* Na3LiBrCl3 (No. 44): SevenNet-l3i5+D3(BJ) (machine-learned potential) heat of formation -1.8 eV/atom
* NbO2, sheet, +0.5% biaxial strain in its plane: MS2 electronic DOS in a window of about ±0.2 eV centered on the Fermi energy 0.764 states/eV per atom, E(ε) − E(0) 0.950 meV atom⁻¹, average in-plane stress (tensile positive) 1.446 N/m
* alpha-Ge3N4, +1% uniaxial strain parallel to [0001]: PBE atomic volume 13 Å^3/atom
* TaNbO5 (tantalum niobium oxide) (No. 26), biaxial ε_∥ = +1.2%, (010) plane: PBEsol atomic volume 18 Å^3/atom
* In5P2As3 (No. 160): PBEsol heat of formation -0.2 eV/atom
* Hf2SnSiO8 (I-4m2), +2.4% uniaxial strain along [110]: PBE atomic volume 12 Å^3/atom
* Ag3Sb (silver antimonide) (No. 59): PBEsol volumetric mass density 9.934 g cm⁻³, mean nearest-neighbour distance 2.916 Å, a 4.796 Å, lattice parameter b 5.913 Å, lattice constant c 5.250 Å, mean distance between the silver site and the 12 closest atoms 2.972 Å [expt.: a = 4.85, b = 5.99, c = 5.24 Å (diffraction, on the paper's own axes); Ag3Sb (dyscrasite, Pmm2): density = 9.74 g/cm³]
* Ga2AlAs2Sb (No. 44), -2.25% axial strain along [100] at fixed cross-section: r2SCAN E(ε) − E(0) 5.477 meV atom⁻¹, uniaxial stress (tension positive) -3.108 GPa
* TiMoCo4 (F-43m): LDA (remark: doubtful: it includes the strain energy of another functional's geometry) heat of formation -0.1 eV/atom
* MgZnO2 (C2/m): rigid-ion Morse (force field) atomic volume 9 Å^3/atom
* rhombohedral GeTe, biaxial ε_∥ = -0.5%, (11-20) plane: HSE06@PBE calculated band gap 0.6 eV [expt.: unstrained GeTe (R3m): optical gap = 0.5 eV]
* NaSn2 intermetallic (No. 227): PBE relative total energy (I4/mmm phase taken as zero) 145.9 meV atom⁻¹
* NbW3Se8 (niobium tungsten selenide) (No. 25), biaxial ε_∥ = -1%, (010) plane: r2SCAN (remark: doubtful) electronic DOS in a window of about ±0.4 eV centered on the Fermi energy 0.254 states/eV per atom
* chalcopyrite ZnSiP2 (I-42d): CHGNet 0.3.0 (machine-learned potential) elastic constant C44 21.51 GPa, Voigt-Reuss-Hill Poisson ratio ν_VRH 0.372, longitudinal acoustic velocity (polycrystalline average) 4.721 km s⁻¹, polycrystalline shear wave velocity 2.134 km s⁻¹, θ_D from elastic constants 267.1 K [expt.: Debye temperature = 445.2 K (calorimetric, extrapolated to 0 K)]
* Na4Cu3NiF12 (Im-3m): PBE+U heat of formation -2.3 eV/atom
* CdMn2ZnTe4 (cadmium manganese zinc telluride) (No. 160): PBE calculated band gap 0.3 eV
* Pb2HfTiO6 (lead hafnium titanium oxide) (No. 99), biaxial ε_∥ = -0.75%, (100) plane: r2SCAN (remark: doubtful) conduction-band effective mass 0.68 m0
* Li5SbO5 (No. 12), +3% uniaxial strain parallel to [001]: HSE06@PBE calculated smallest direct gap 4.994 eV
* MgZnSn2O6 (magnesium zinc tin oxide) (No. 6), +0.5% uniaxial strain parallel to [010]: PET-OMAD-S (machine-learned potential) atomic volume 12 Å^3/atom
* Nb2TiVSi4 (niobium titanium vanadium silicide) (No. 25), +2.4% uniaxial strain parallel to [100]: PBEsol atomic volume 15 Å^3/atom
* zinc-blende HgSe (No. 216), biaxial ε_∥ = -2.4%, (111) plane: r2SCAN (remark: without LO-TO splitting) highest Γ-point phonon frequency 127 1/cm [expt.: unstrained HgSe (F-43m): highest zone-centre phonon = 133 cm⁻¹ (90 K, Raman scattering)]
* GaNbO4 (gallium niobium oxide) (No. 26): HSE06@PBE calculated smallest direct gap 4.364 eV
* LaLuO3 (lanthanum lutetium oxide) (No. 156), -0.8% uniaxial strain parallel to [0001]: AM05 E(ε) − E(0) 0.328 meV atom⁻¹, uniaxial stress (tension positive) -0.876 GPa
* MnP-type WP: PBE atomic volume 15 Å^3/atom [expt.: volume = 14.39 Å³/atom (diffraction)]
* NiAs-type MoN (P63/mmc), +2.25% uniaxial strain along [0001]: SevenNet-l3i5 (machine-learned potential) atomic volume 10 Å^3/atom [expt.: unstrained MoN (P63mc): volume = 10.01 Å³/atom (diffraction)]
* LiInO2 (lithium indium oxide) (No. 141), (001) plane strained biaxially by +2.4%, remaining dimensions unchanged: PBEsol static dielectric constant 29
* orthorhombic tridymite (SiO2) (No. 20): PBE0 calculated smallest direct gap 8.015 eV [expt.: SiO2 (P42/mnm): optical gap = 8.75 eV (single crystal, 290 K, optical absorption threshold)]
* Mo2Se3Te, 2D sheet: r2SCAN (remark: doubtful) EA 3.7 eV
* Zn6S4SeTe (P3m1): Stillinger-Weber (force field) atomic volume 22 Å^3/atom
* PdFe (Pm-3m): r2SCAN (remark: not the ground state) heat of formation 0.0 eV/atom
* Fe5Co3Ni2 intermetallic (No. 123): LDA (remark: doubtful) electronic DOS in a window of about ±0.2 eV centered on the Fermi energy 1.193 states/eV per atom
* Al2SbAs (P-4m2): PBEsol (remark: doubtful) static dielectric constant 13